Simulation summary

With r²SCAN, we obtain for TlAcThN<sub>2</sub> (space group I4mm) a theoretical VBM–CBM gap of 0.00 eV. With HSE06, we obtain for AcSi<sub>2</sub>P<sub>2</sub>N<sub>7</sub> (space group Pmn2<sub>1</sub>) a theoretical VBM–CBM gap of 5.47 eV. With HSE06+D3, we obtain for chalcopyrite AgGaS2 (space group I-42d) a theoretical VBM–CBM gap of 2.36 eV. In experiments on AgGaS2 (I-42d), the band gap is 2.7 eV. Calculations on aluminum arsenide (AlAs) with HSE06 yield a theoretical VBM–CBM gap of 2.08 eV. Experiment gives AlAs (F-43m) a band gap of 2.16 eV.